Crystal; Space group; Case; Theory; Result; lab value
Al4 As3 Sb1; #160; -; PBE0; computed smallest direct gap 2.156 eV; -
C₁₈H₁₈Br₂N₂O₂; #2; -; evGW@r2SCAN; computed smallest direct gap 6.326 eV; -
ScOI; Pmmn; -; HSE12; "computed smallest direct gap 3.822 eV; mh* (harmonic average over directions) 0.832 m_0"; -
Ge3Cl4Br2; P-3m1; on the lattice of Sn3Cl4Br2; HSE; computed smallest direct gap 3.381 eV; -
Al6Si5; R-3c; at 10 GPa; PBEsol+D3; computed smallest direct gap 0.992 eV; -
N3 Sc1 W1; #12; -; HSE; computed smallest direct gap 1.527 eV; -
Cl1 Sb1 Se1; #186; -; HSE06+D3; "computed smallest direct gap 1.618 eV; arithmetic mean of the Voigt and Reuss shear moduli 10.99 GPa; modulus of elasticity (Hill average) 27.70 GPa; elastic constant C11 62.51 GPa; elastic constant C12 21.04 GPa; elastic constant C13 6.97 GPa"; -
CdPb4Se5; I4/mmm; +1% biaxial strain in the (110) plane; HSE; "computed smallest direct gap 1.138 eV; mh* (harmonic average over directions) 0.222 m_0; energy relative to the unstrained structure 1.950 meV atom⁻¹; half-trace of the in-plane stress tensor (compression negative) 1.056 GPa"; -
La2C2P4ClF; Pm; -; r²SCAN; computed smallest direct gap 0.601 eV; -
O4 Si1 Ti1; #65; -; GGA-PBEsol; computed smallest direct gap 1.046 eV; -
Xe; #194; under 4 GPa; HSE06+D3; "computed smallest direct gap 7.690 eV; mh* (harmonic average over directions) 0.907 m_0"; Xe (Fm-3m) at ambient pressure: band gap = 9.28 eV (experimental value quoted from Haensel et al.)
Hg1 S2 Ti1; #166; using the ZrHgS₂ cell parameters; HSE; computed smallest direct gap 0.577 eV; -
C1 S14; #166; +1.5% equibiaxial strain in (0001); M06-2X; computed smallest direct gap 6.097 eV; -
Pb4As2O; I4mm; on the lattice of Ba4As2O; evGW0@r2SCAN; computed smallest direct gap 0.447 eV; -
Pb6 Se5 Te1; #12; under 2 GPa; rev-vdW-DF2; computed smallest direct gap 0.273 eV; -
C₁₀H₁₈Br₂N₄O₂Sn; #2; -; HSE12; computed smallest direct gap 5.283 eV; -
O2 Si1; #14; -3% (001) biaxial strain, out-of-plane dimension fixed; PBEsol0; computed smallest direct gap 8.343 eV; unstrained O2 Si1 (P42/mnm): optical gap = 8.75 eV (single crystal, 290 K, optical absorption threshold)
Li2CdSiTe4; I-42m; -1.5% uniaxial strain along [001]; B3LYP; computed smallest direct gap 2.413 eV; -
NaAlTe2; P-3m1; -; DFT-LDA; computed smallest direct gap 1.174 eV; -
As1 Be1 Na1; #194; -1% equibiaxial strain in (101̄0); HSE; computed smallest direct gap 2.225 eV; -
C2H10BN; P21/c; at 1.5 GPa; HSE06+D3; computed smallest direct gap 8.019 eV; -
Mg2 O6 Pb1 Zr1; #146; +3% equibiaxial strain in (0001); HSE; "computed smallest direct gap 3.782 eV; mh* (harmonic average over directions) 2.017 m_0; energy relative to the unstrained structure 20.35 meV atom⁻¹; half-trace of the in-plane stress tensor (compression negative) 9.298 GPa"; -
cinnabar-type HgTe; -; -3.6% strain along the [0001] axis, no transverse cell relaxation; r²SCAN; computed smallest direct gap 0.842 eV; unstrained HgTe (F-43m): band gap = 0.0 eV (300 K)
Hf2 O8 Si1 Sn1; #10; -; HSE; computed smallest direct gap 4.044 eV; -